First-principles data

* lithium oxide (Li₂O) (Pn3̄m): GGA-PBE average volume per atom 12.5 Å³ per atom [experiment: Li2O (Fm-3m): volume = 8.18 Å³/atom (diffraction)]
* Pb₂ScSbO₆ (Imm2), biaxial ε∥ = -1.6%, (100) plane: LDA computed direct gap Eg,dir 2.757 eV
* ordered WSnS₃Te₀.₅Se₀.₅ (P3m1): PET-MAD-S 1.6 (machine-learned potential) (remark: doubtful: it includes the strain energy of another functional's geometry) formation enthalpy -0.38 eV per atom
* ordered Hf₀.₇₅Zr₀.₂₅O₂ (C2/m): GW (G₀W₀@PBE) computed E_gap 5.52 eV
* Mo₃TaS₈ (P6̄m2): optB88-vdW (remark: doubtful) density of states N(E) averaged over approximately EF ± 0.4 eV 0.175 states/eV per atom
* La4Ni3O10 (I4/mmm), +1.6% biaxial strain in the (001) plane: GGA-PBEsol (remark: doubtful) DOS spin polarization near EF -14.96 %, maximum site-projected spin moment 0.319 Bohr magnetons
* ordered AlP₀.₅As₀.₂₅Sb₀.₂₅ (Pmm2): PET-OMat-S (machine-learned potential) B0 68 GPa
* TaBiPb₂O₆ (Pmm2): rev-vdW-DF2 computed direct gap Eg,dir 1.609 eV
* SiGe₂C (P4̄m2), +0.5% uniaxial deformation along [100]: GGA-PBEsol (remark: without LO-TO splitting) top zone-centre optical mode 574 cm-1
* rocksalt lithium chloride, external pressure of 12 GPa: GGA-PBE harmonic average of the effective mass of holes over crystal directions 1.085 mₑ
* ordered Sn₀.₅Si₁.₅GeC (P3m1): SevenNet-0 (machine-learned potential) (remark: doubtful: it includes the strain energy of another functional's geometry) formation enthalpy 0.17 eV per atom
* ordered W₀.₅Mo₀.₅Se₁.₅Te₀.₅ (P3m1): r2SCAN+D3(BJ) harmonic average of the effective mass of holes over crystal directions 1.168 mₑ
* NbTaCN (Pmm2), +1% uniaxial deformation along [010]: GGA-PBE average volume per atom 11.3 Å³ per atom
* half-Heusler TaFeSb (F-43m): GW (G₀W₀@PBE) computed direct gap Eg,dir 1.059 eV
* ScN (Fm-3m), on the lattice of InN: MACE-MPA-0 (machine-learned potential) B0 135 GPa [experiment: ScN (Fm-3m): bulk modulus = 221 GPa (powder, synchrotron XRD in a diamond anvil cell to 53.9 GPa)]
* titanium monosilicide (TiSi) (Cmmm), biaxial ε∥ = -1.6%, (010) plane: r²SCAN density of states N(E) averaged over approximately EF ± 0.2 eV 0.545 states/eV per atom, strain-induced change in total energy 5.529 meV per atom, average in-plane stress (σxx + σyy)/2 (tensile > 0) -3.374 GPa